Calculated properties

- Ag3 Au2 Cu3 (space group No. 99): PBEsol lattice parameter along the a axis 3.934 angstrom, lattice parameter c 7.649 angstrom
- Mg1 S4 Te2 Zn5 (space group No. 156), N atom occupying a S lattice site (site 1 of 4), N doping level: 8.33%: PBEsol lattice parameter along the a axis 3.898 angstrom, lattice parameter c 19.95 angstrom, avg. dopant–NN distance (4 neighbors) 1.967 angstrom, atomic volume change ΔΩ/Ω0 -3.075 %
- KNbO3 (space group Amm2): PBE lattice parameter along the a axis 3.982 angstrom, unit-cell edge length b 5.794 angstrom, lattice parameter c 5.831 angstrom, density 4.443 g/cm^3, ⟨dNN⟩ 2.074 angstrom, average distance from Nb to its 6 nearest neighbors 2.042 angstrom [lab value: a = 4.007 Å (perovskite, on the paper's own axes), density 4.62 g/cm³ (distorted perovskite)]
- Si3 V5 (space group No. 193): PBE lattice parameter along the a axis 7.116 angstrom, lattice parameter c 4.835 angstrom [lab value: a = 7.121, c = 4.832 Å (Mn5Si3 type)]
- Al3 As1 Sb2 (space group No. 156), Te atom occupying a Sb lattice site (site 1 of 4), 1 of 12 replaced: r2SCAN lattice parameter along the a axis 4.260 angstrom, lattice parameter c 20.93 angstrom, avg. dopant–NN distance (4 neighbors) 2.737 angstrom, atomic volume change ΔΩ/Ω0 0.605 %
- La4 O9 Y2 (space group No. 156): PBE lattice parameter along the a axis 3.856 angstrom, lattice parameter c 18.26 angstrom
- ordered Ba0.5Ca0.5FCl (space group No. 99), S atom occupying a Cl lattice site (13-fold site), S doping level: 12.5%: LDA lattice parameter along the a axis 4.038 angstrom, lattice parameter c 6.908 angstrom, avg. dopant–NN distance (13 neighbors) 3.328 angstrom, atomic volume change ΔΩ/Ω0 0.325 %
- Ge3Si3N8 (space group P-6), Sb substituting for Si, 1 in 6: PBEsol lattice parameter along the a axis 7.859 angstrom, lattice parameter c 3.068 angstrom, avg. dopant–NN distance (4 neighbors) 2.042 angstrom, atomic volume change ΔΩ/Ω0 4.062 %
- Mg3 P2 (space group No. 164): r2SCAN lattice parameter along the a axis 4.135 angstrom, lattice parameter c 6.528 angstrom
- Ge2BiSb3Te8 (space group P1), Sn substituting for Sb (next to 3 Sb and 3 Te), 1 in 6: PBEsol lattice parameter along the a axis 4.227 angstrom, unit-cell edge length b 7.333 angstrom, lattice parameter c 13.52 angstrom, avg. dopant–NN distance (6 neighbors) 3.098 angstrom, atomic volume change ΔΩ/Ω0 0.418 %
- stishovite (SiO2) (space group P42/mnm): PBE lattice parameter along the a axis 4.238 angstrom, lattice parameter c 2.691 angstrom, density 4.128 g/cm^3, ⟨dNN⟩ 1.774 angstrom, closest atom–atom distance 1.774 angstrom [lab value: a = 4.179, c = 2.665 Å (stishovite, 298 K, X-ray diffraction), density 4.3 g/cm³ (stishovite, approximate)]
- ScAlN2 (space group P4/mmm): r2SCAN lattice parameter along the a axis 3.045 angstrom, lattice parameter c 4.319 angstrom
- ordered PtS0.25Se1.5Te0.25 (space group No. 156), As atom occupying a Se lattice site (site 3 of 6), 1 of 24 replaced: PBE+D3(BJ) lattice parameter along the a axis 3.787 angstrom, lattice parameter c 19.23 angstrom, avg. dopant–NN distance (3 neighbors) 2.522 angstrom, atomic volume change ΔΩ/Ω0 -0.218 %
- In1 N3 Sc1 Y1 (space group No. 44): PBEsol lattice parameter along the a axis 3.310 angstrom, unit-cell edge length b 4.695 angstrom, lattice parameter c 9.824 angstrom, density 6.325 g/cm^3, ⟨dNN⟩ 2.286 angstrom, average distance from In to its 6 nearest neighbors 2.361 angstrom
- ordered ZnS0.5Se0.5 (space group No. 156), Li atom occupying a Zn lattice site (next to 3 S and 1 Se), Li doping level: 25%: PBE lattice parameter along the a axis 3.883 angstrom, lattice parameter c 6.718 angstrom, avg. dopant–NN distance (4 neighbors) 2.473 angstrom, atomic volume change ΔΩ/Ω0 0.666 %
- ordered GeSe0.75S0.25, nanosheet: PBE lattice parameter along the a axis 7.848 angstrom, unit-cell edge length b 8.559 angstrom, height difference Δz between the highest and lowest atoms 2.588 angstrom
- o-SiP2 (space group No. 55): r2SCAN+D3(BJ) lattice parameter along the a axis 9.854 angstrom, unit-cell edge length b 14.39 angstrom, lattice parameter c 3.433 angstrom, density 2.457 g/cm^3, ⟨dNN⟩ 2.241 angstrom, mean interlayer spacing ⟨d⟩ 7.194 angstrom [lab value: a = 10.08, b = 13.98, c = 3.436 Å (on the paper's own axes)]
- InSe (space group P-1): PBE+D3(BJ) lattice parameter along the a axis 4.127 angstrom, unit-cell edge length b 4.502 angstrom, lattice parameter c 6.270 angstrom, density 6.256 g/cm^3, ⟨dNN⟩ 2.683 angstrom, average distance from In to its 4 nearest neighbors 2.727 angstrom [lab value: InSe (rhombohedral, R3m): density 5.53 g/cm³]
- NbReSi (space group P-62m), Ge substituting for Si (6-fold site), 16.7% Ge: r2SCAN lattice parameter along the a axis 6.795 angstrom, lattice parameter c 3.392 angstrom, avg. dopant–NN distance (6 neighbors) 2.505 angstrom, atomic volume change ΔΩ/Ω0 1.409 %
- Se1 Te1 W1, In atom occupying a W lattice site in a sheet, 1 of 12 replaced: PBEsol lattice parameter along the a axis 3.428 angstrom, height difference Δz between the highest and lowest atoms 3.641 angstrom, avg. dopant–NN distance (6 neighbors) 2.835 angstrom, ΔA_atom/A_atom 2.760 %
- Cl1 O17 Y12 (space group No. 2): PBE lattice parameter along the a axis 7.168 angstrom, unit-cell edge length b 7.201 angstrom, lattice parameter c 9.361 angstrom
- F2 Ta1 Te1 (space group No. 123), Sb atom occupying a Te lattice site, 1 of 8 replaced: PBEsol lattice parameter along the a axis 4.045 angstrom, lattice parameter c 5.341 angstrom, avg. dopant–NN distance (2 neighbors) 2.690 angstrom, atomic volume change ΔΩ/Ω0 -0.237 %
- ordered Sc0.75In0.25N (space group No. 123), O atom occupying a N lattice site (next to 1 In and 5 Sc), 1 of 16 replaced: r2SCAN lattice parameter along the a axis 3.203 angstrom, lattice parameter c 9.118 angstrom, avg. dopant–NN distance (6 neighbors) 2.314 angstrom, atomic volume change ΔΩ/Ω0 -0.193 %
- ordered Cd0.5Zn0.5Te (space group No. 160), I atom occupying a Te lattice site (next to 1 Cd and 3 Zn), I doping level: 6.25%: r2SCAN lattice parameter along the a axis 4.517 angstrom, lattice parameter c 44.22 angstrom, avg. dopant–NN distance (4 neighbors) 3.007 angstrom, atomic volume change ΔΩ/Ω0 2.256 %
- half-Heusler LiZnN: PBEsol lattice parameter along the a axis 4.859 angstrom, density 4.997 g/cm^3, ⟨dNN⟩ 2.104 angstrom, closest atom–atom distance 2.104 angstrom [lab value: a = 4.9 Å, density 4.61 g/cm³ (antifluorite type)]
- ordered WS1.5Se0.5 (space group No. 160), Sb atom occupying a S lattice site (site 1 of 3), 1 of 12 replaced: PBE+D3(BJ) lattice parameter along the a axis 3.213 angstrom, lattice parameter c 36.82 angstrom, avg. dopant–NN distance (3 neighbors) 2.740 angstrom, atomic volume change ΔΩ/Ω0 1.719 %
- Ga4 N3 P1 (space group No. 215), Si atom occupying a N lattice site, 1 of 12 replaced: PBE lattice parameter along the a axis 4.859 angstrom, avg. dopant–NN distance (4 neighbors) 2.372 angstrom, atomic volume change ΔΩ/Ω0 3.794 %
- Al5 Mo1 (space group No. 15), Pb atom occupying an Al lattice site (next to 10 Al and 2 Mo), 1 of 30 replaced: r2SCAN lattice parameter along the a axis 8.567 angstrom, unit-cell edge length b 4.933 angstrom, lattice parameter c 9.245 angstrom, avg. dopant–NN distance (12 neighbors) 2.882 angstrom, atomic volume change ΔΩ/Ω0 2.220 %
- Mo1 Nb1 Se2 Te2 (space group No. 187), In atom occupying a Mo lattice site, 1 of 4 replaced: rev-vdW-DF2 lattice parameter along the a axis 3.497 angstrom, lattice parameter c 13.67 angstrom, avg. dopant–NN distance (6 neighbors) 2.940 angstrom, atomic volume change ΔΩ/Ω0 3.145 %
- CuPt-ordered In0.5Ga0.5P, S atom occupying a P lattice site (next to 3 Ga and 1 In), 1 of 14 replaced: PBE lattice parameter along the a axis 4.076 angstrom, lattice parameter c 19.93 angstrom, avg. dopant–NN distance (4 neighbors) 2.587 angstrom, atomic volume change ΔΩ/Ω0 1.188 %
- Al4 Ni1 Zn1 (space group No. 97), Mn atom occupying a Ni lattice site, 1 of 4 replaced: PBEsol lattice parameter along the a axis 6.071 angstrom, lattice parameter c 4.765 angstrom, avg. dopant–NN distance (10 neighbors) 2.534 angstrom, atomic volume change ΔΩ/Ω0 0.308 %
- Al1 F5 Ni1 (space group No. 12): PBEsol lattice parameter along the a axis 7.060 angstrom, unit-cell edge length b 7.386 angstrom, lattice parameter c 3.506 angstrom